DFT results

[DFT-PBE] HgCdSTe (P4/mmm): volume per atom = 25 A^3/atom
[PET-OMAD-S (machine-learned potential)] GaInAsSb (Pmm2), +0.75% biaxial strain in the (001) plane (remark: without LO-TO splitting): ω_max(Γ) = 217 cm-1
[DFT-r2SCAN] Nb2W3 (Fmmm), on the lattice of W3Mo2: electronic DOS in a window of about ±0.2 eV centered on the Fermi energy = 0.486 states/eV per atom
[DFT-PBE] Heusler InCo2Fe: total magnetic moment per atom = 1.3 μB/atom
[DFT-PBEsol] InAg3O2 (R-3m), at 7.5 GPa: volume per atom = 16 A^3/atom
[DFT-PBEsol] ordered Cd0.5Hg0.5S (P-4m2), -2% uniaxial strain along [110]: average transverse strain = 0.864 %
[DFT-PBE] lithium iridate (C2/m): maximum local spin moment = 0.537 Bohr magnetons; vs experiment: Li2IrO3 (Fddd): ordered moment = 0.47 μB (for Ir, for a moment that rotates on an ellipse, at 5.6 K, by neutron diffraction, on a powder)
[DFT-PBE] Sn5In2 (C2/m), +2% uniaxial strain along [100], other dimensions held: electronic DOS in a window of about ±0.2 eV centered on the Fermi energy = 0.518 states/eV per atom